Simulation summary

## Hg2SiSe4 (I-42m)
GGA-PBEsol results
bulk elastic modulus: 30 GPa

## Cr2Rh2CoNi (Pm)
r²SCAN results
average distance from the Rh site to its 12 nearest neighbors: 2.566 Å

## Ta4Ir5P5 (I-4), under 4 GPa
HSE results
theoretical min. direct gap: 1.811 eV
hole effective mass (harmonic mean over directions): 2.091 mₑ

## Ba3As2Sb (P-62m)
PET-OMat-S (machine-learned potential) results
V/N: 40 Å³ per atom

## Mo2Co3Al (Cmmm)
MACE-MPA-0 (machine-learned potential) results
lowest q = 0 optical phonon frequency ν_opt (minus sign if imaginary): 69.85 cm^-1

## L10 FePd
LDA results
magnetic moment per atom: 1.6 μB per atom
experimental value: FePd (disordered fcc, Fm-3m): saturation moment per atom = 1.5 μB (298 K, atomically disordered)

## LaLuH2O2S2 (Pm)
HSE results
theoretical electronic band gap: 3.8 eV

## MgSn3PbSe5 (Cm), +1% uniaxial strain parallel to [001]
GGA-PBEsol results
V/N: 26 Å³ per atom

## C8H18N2O4 (C2/m)
r²SCAN+D3(BJ) results
first-shell H bond distance (max.): 1.092 Å

## ZrMo2O8 (C2/m)
LDA results
theoretical electronic band gap: 2.8 eV

## SnTe2 (P63mc)
rev-vdW-DF2 results
remark: doubtful
DOS within ~0.2 eV of EF: 0.588 states/eV per atom

## Sr2Pt3ZnSb4 (P-4m2)
HISS+SOC results
theoretical electronic band gap: 0.0 eV

## Ta2Cr (I4/mmm), +1% uniaxial strain along [110]
HSE results
V/N: 16 Å³ per atom

## Li2CN2 (I4/mmm), +0.5% biaxial strain parallel to (001)
GGA-PBEsol results
average electron effective mass: 0.75 mₑ

## Ca4H6BrCl (C2/m), -3% uniaxial strain parallel to [010]
AM05 results
average electron effective mass: 0.67 mₑ

## HgO (Pm-3m), with the lattice vectors of CdO
GGA-PBEsol results
DOS within ~0.2 eV of EF: 0.499 states/eV per atom
average Fermi velocity: 2.057 10⁵ m/s

## MgAt2 (I-42d)
PET-MAD-S 1.6 (machine-learned potential) results
remark: doubtful: it relaxed to a cell whose proportions differ from the given one's by over 8%; without LO-TO splitting
ω_max(Γ): 233 cm^-1

## Ag2TlNbO4 (I-42m), on the lattice of Na2TlNbO4
evGW@r²SCAN results
theoretical electronic band gap: 3.7 eV

## Y2TaP3O (Immm)
r²SCAN results
DOS within ~0.2 eV of EF: 0.079 states/eV per atom

## Hg4Zn4SeSTe6 (P1), biaxially strained by +3.6% in the (001) plane, cell otherwise fixed
r²SCAN results
strain energy per atom: 24.16 meV atom⁻¹
average in-plane stress (tensile positive): 3.343 GPa

## 1T-HfSe2 (P-3m1), +3% uniaxial strain along [1-100]
LDA results
V/N: 23 Å³ per atom

## Cs4Ca2Cl4IBr3 (Amm2)
LDA results
average electron effective mass: 0.35 mₑ

## Au3AsSeS2 (Cm)
r²SCAN+rVV10 results
average distance from the Au site to its 2 nearest neighbors: 2.372 Å

## V5CrFe4 (P4/mmm)
GGA-PBEsol results
V/N: 11 Å³ per atom

## NaAg2AlF6 (Fm-3m)
GLLB-SC results
remark: doubtful
hole effective mass (harmonic mean over directions): 3.491 mₑ

## Cd3ZnHg2O6 (C2/m), C2/m order with 33% unlike pairs
GGA-PBEsol results
ΔHf: -0.9 eV atom⁻¹

## Nb3Ir (Pm-3n)
MACE-MPA-0 (machine-learned potential) results
polycrystalline shear modulus in the Voigt-Reuss-Hill approximation: 87.89 GPa
modulus of elasticity (Hill average): 230.3 GPa
stiffness matrix element C11: 349.7 GPa
stiffness matrix element C12: 128.9 GPa
stiffness matrix element C44: 75.43 GPa
Hill-averaged Poisson ratio: 0.310

## Ti2HfMoC4 (C2/m), +0.75% biaxial strain in the (001) plane
r²SCAN+D3(BJ)-ATM+SOC results
DOS within ~0.2 eV of EF: 0.323 states/eV per atom

## ZrMnNi6 (P4/mmm)
PBEsol+DMFT results
largest persistent d-electron local moment in the paramagnet: 3.602 μ_B
largest instantaneous d-electron local moment: 3.749 μ_B

## CsSrBi (P4/nmm), at 3 GPa
HSEsol results
theoretical min. direct gap: 1.621 eV
hole effective mass (harmonic mean over directions): 0.775 mₑ
median of the optical transition energies: 3.813 eV

## Pb4Cd2TeSSe4 (C2), +0.8% biaxial strain in the (100) plane
GGA-PBEsol results
theoretical min. direct gap: 0.414 eV

## ZrRh (Cmmm)
GGA-PBEsol results
V/N: 17 Å³ per atom
experimental value: ZrRh (Pm-3m): volume = 17.89 Å³/atom (diffraction)